{"compound": "Sn5Si", "space_group": "P-3m1", "method": "PW91", "remark": "doubtful: the gap is so narrow that the bands may be crossed or inverted", "computed Eg^dir [eV]": 0.107}
{"compound": "B2 RuSc", "space_group": "Pm-3m", "method": "DFT (PBEsol)", "formation enthalpy [eV atom⁻¹]": -0.49, "experiment": "formation enthalpy -89 kJ/mol, or -0.461 eV per atom (give or take 0.023, by direct synthesis calorimetry)"}